DFT results

## Y3NiGe2(001) slab [Pnma], non-spin-polarized
DFT (PBEsol) results
work function: 3.50 eV

## SrBi2O6 [P-31m]
an optimally tuned hybrid (PBE-based, with a spin-orbit correction) results
calculated excess of the least direct gap over the band gap, by the optimally tuned hybrid: 0.15 eV

## Fe13Ga3 [Amm2]
r2SCAN meta-GGA results
largest atomic moment: 2.79 μB
magnetisation: 2.03 T
size of the spin polarisation at Fermi level: 43 %
lead of parallel spins over the best other order: 108 meV per magnetic atom

## Mg3FeO4 [Pm-3m]
r²SCAN+U results
remark: the magnetic order is undecided
net magnetic moment: 0.00 μB per atom

## ordered Ba0.5Sr0.5CeO3 [Pmc2_1], wavelength: 248, thickness: 2000, diameter: 50, bias: 3, gap: HSE06, bands: semilocal
AMSET (on r²SCAN's bands) results
mobility of electrons in the photodiode: 0.2 cm²/(V s)
mobility of holes in the photodiode: 5.4 cm²/(V s)

## BeCdGe2Sb4(102) slab [I-4]
r2SCAN meta-GGA results
surface energy: 0.58 J/m²

## tetragonal pentatantalum trisilicide(411) slab
r2SCAN meta-GGA results
work function: 4.13 eV

## PdAu2Pb2 [R-3m], spin-orbit: if heavy
Eliashberg theory (on r²SCAN's linear response, with PBEsol's spin-orbit correction) results
coherence length without defects in r2SCAN, with any correction for spin-orbit coupling: 606 nm
product of λ and the phonons' mean square energy in r2SCAN, with any correction for spin-orbit coupling: 38 meV²

## Ga2SiTe [I-42d]
r²SCANh, of the electrons alone, at long wavelengths results
birefringence: 0.033
refractive index: 3.380

## KInTe2 [I4/mcm]
r2SCAN meta-GGA results
calculated least direct gap: 1.57 eV

## NdBiAl2O6 [R3]
r²SCAN+rVV10 results
remark: 4f moments left out
net magnetic moment: 0.00 μB per atom

## Ba6Ni5O15 [R32]
r2SCAN meta-GGA results
density: 6.22 g/cm³
energy above competing phases: 11 meV/atom
cohesive energy: 5.03 eV/atom

## Pd3Pb2Sb [Cmc21]
Ziman's formula (on r²SCAN's electron-phonon coupling, with PBEsol's spin-orbit correction) results
rise of the phonon-limited resistivity with temperature at 300 K: 0.339 % per K

## Ba4BiS2(130) slab [Cmcm]
r2SCAN meta-GGA results
surface energy: 0.37 J/m²

## Sc3Te2Se2(31-1) slab [C2/m]
r²SCAN+rVV10 results
surface energy: 0.53 J/m²

## LaPdSn(210) slab [Pnma]
DFT (PBEsol) results
work function: 3.35 eV

## Ti4MoRe5(105) slab [P4/mmm]
r2SCAN meta-GGA results
surface energy: 3.08 J/m²

## Heusler Ni2MnSb [Fm-3m]
r2SCAN meta-GGA results
net magnetic moment: 1.08 μB per atom
expt.: saturation moment per atom 0.8175 μB (low-temperature magnetization)

## LuRe2 [P6_3/mmc]
r2SCAN meta-GGA results
formation energy: -0.33 eV per atom

## CsCl-type ScCo
r²SCAN, with independent particles results
film's extinction coefficient k at 193 nm: 2.00
film's refractive index n at 193 nm: 0.86

## CrZrTe4 [P2/m]
r²SCAN+rVV10 results
remark: the magnetic order is undecided
largest atomic moment: 3.03 μB
magnetisation: 0.18 T
size of the spin polarisation at Fermi level: 39 %
lead of parallel spins over the best other order: 3 meV per magnetic atom

## wurtzite-kesterite Ag2ZnSiS4, gap: HSE06
r²SCAN with the gap of HSE06, with independent particles results
highest principal long-wave refractive index: 2.39
energy of the single oscillator that stands for its dispersion: 6.6 eV

## boron subarsenide (B6As) [R-3m], (0001) facet
r2SCAN meta-GGA results
remark: may be polar
surface energy: 2.89 J/m²

## ScInTe3 [R3m]
G₀W₀@r²SCAN (with r²SCAN's spin-orbit coupling added) results
calculated least direct gap by G0W0 with spin-orbit coupling: 1.28 eV
calculated excess of the least direct gap over the band gap by G0W0 with spin-orbit coupling: 0.00 eV